Computed values

| crystal | symmetry | case | theory | result | experiment |
|---|---|---|---|---|---|
| GdMg2Sn | I4/mmm | (001) surface, slab: large | RPBE | DFT-RPBE COOH adsorption energy -1.51 eV; DFT-RPBE HCOO adsorption energy -3.30 eV; COOH adsorption energy minus HCOO adsorption energy using the RPBE functional 1.786 eV | - |
| cubic Laves phase HfNi<sub>2</sub> | - | - | r²SCAN | average volume per atom 13 A^3/atom | volume = 13.72 Å³/atom (diffraction) |